Simulation summary

We ran r²SCAN on ordered PdGe₀.₅Si₀.₅ [P2₁/m, monoclinic] and found that its V/N is 15.5 Å³ per atom.
We ran MACE-MPA-0 (machine-learned potential) on Cs₂Al₂SO₃ [R3̄m, rhombohedral] and found that its V/N is 20.9 Å³ per atom.
We ran PBE on BaPbSn₂O₆ [Amm2, orthorhombic] (+3% biaxial strain in the (001) plane) and found that its V/N is 15.1 Å³ per atom.
We ran vdW-DF-cx on WTiO₄ [Pmn2₁, orthorhombic] (at 8 GPa) and found that its V/N is 10.4 Å³ per atom.
When Ta₂NbSi₆ [C222, orthorhombic] (-3% biaxial strain in the (001) plane) is calculated with CHGNet 0.3.0 (machine-learned potential), the V/N is 14.3 Å³ per atom.
When Cs₂YAgF₆ [Fm3̄m, cubic] is calculated with PBE, the V/N is 20.7 Å³ per atom.
We ran PBE on CaPbCrNbO₆ [F4̄3m, cubic] and found that its V/N is 12.4 Å³ per atom.
We ran r²SCAN on rock-salt TiC [Fm-3m] and found that its V/N is 10.2 Å³ per atom. In the lab, TiC (Fm-3m) shows a volume of 10.13 Å³/atom (diffraction).
We ran PET-OMat-S (machine-learned potential) on ordered NiGe₀.₅Si₀.₅ [Pmn2₁, orthorhombic] (-2% biaxial strain in the (010) plane) and found that its V/N is 12.6 Å³ per atom.
When 1T-NiTe₂ is calculated with LDA, the V/N is 21.4 Å³ per atom. In experiments on it, the volume is 22.94 Å³/atom (diffraction).
We ran PBEsol on L21 MnAu₂Al and found that its V/N is 15.6 Å³ per atom.
When K₄LiInF₈ [C2/m, monoclinic] is calculated with PBE, the V/N is 17.6 Å³ per atom.
When phenacite-type Ge₃N₄ is calculated with rSCAN, the V/N is 12.3 Å³ per atom.
We ran PBE on L12 NbZn₃ and found that its V/N is 15.1 Å³ per atom. Experiment gives it a volume of 15.22 Å³/atom (diffraction).
When ordered GeS₀.₂₅Se₀.₇₅ [Pm, monoclinic] (+3.6% uniaxial strain along [100]) is calculated with rVV10, the V/N is 24.7 Å³ per atom.
When SnSiO4 [P21/c] is calculated with rigid-ion Morse (force field), the V/N is 10.1 Å³ per atom.
We ran AM05 on LiTaO₃ [Cmcm, orthorhombic] and found that its V/N is 14.2 Å³ per atom. Measurements on LiTaO3 (R3c) find a volume of 10.57 Å³/atom (293 K, diffraction).
When Ta₅W₂C₇ [R3̄m, rhombohedral] (at 5 GPa) is calculated with PET-OMAD-S (machine-learned potential), the V/N is 10.6 Å³ per atom.
When MgCdGe₂O₄ [Pm, monoclinic] is calculated with r²SCAN, the V/N is 14.2 Å³ per atom.
We ran PET-MAD-S 1.6+D3(BJ) (machine-learned potential) on InTeCl [P6₃mc, hexagonal] and found that its V/N is 30.3 Å³ per atom.
We ran PBE on ZnCdTe2 [R3m] and found that its V/N is 32.8 Å³ per atom.
When Li₂MgTa₂O₇ [I4/mmm, tetragonal] is calculated with SevenNet-l3i5+D3(BJ) (machine-learned potential), the V/N is 11.6 Å³ per atom.
We ran MACE-MPA-0 (machine-learned potential) on GaB₃As₃Sb [Pmm2, orthorhombic] and found that its V/N is 17.2 Å³ per atom.
When rh-In₂O₃ is calculated with SevenNet-0 (machine-learned potential), the V/N is 13.3 Å³ per atom. Measurements on it find a volume of 12.61 Å³/atom (diffraction).
When rutile GeO₂ (-0.75% uniaxial strain along [110]) is calculated with PBE, the V/N is 9.7 Å³ per atom. In the lab, unstrained GeO2 (P42/mnm) shows a volume of 9.23 Å³/atom (diffraction).
We ran PBEsol on RbYCdN2 [P222] and found that its V/N is 23.9 Å³ per atom.
We ran CHGNet 0.3.0 (machine-learned potential) on SrHfO₃ [R3m, rhombohedral] (remark: doubtful) and found that its V/N is 14.2 Å³ per atom.
We ran MACE-MPA-0 (machine-learned potential) on Hf₃SnO₈ [Amm2, orthorhombic] and found that its V/N is 11.4 Å³ per atom.
When hexagonal La₂O₃ [P3̄m1, trigonal] is calculated with PBE+D3(BJ), the V/N is 16.4 Å³ per atom. In experiments on La2O3 (Ia-3), the volume is 18.62 Å³/atom (diffraction).
We ran MACE-MPA-0 (machine-learned potential) on Y2TaNbO8 [C2] (+2.4% uniaxial strain along [100]) and found that its V/N is 12.9 Å³ per atom.
We ran EAM (force field) on TiCoNi₂Al₂ [P3m1, trigonal] (+1% biaxial strain in the (0001) plane) and found that its V/N is 13.9 Å³ per atom.
We ran PET-OMAD-S (machine-learned potential) on TaTi3Si4 [Pmmm] (-0.8% biaxial strain in the (001) plane) and found that its V/N is 14.4 Å³ per atom.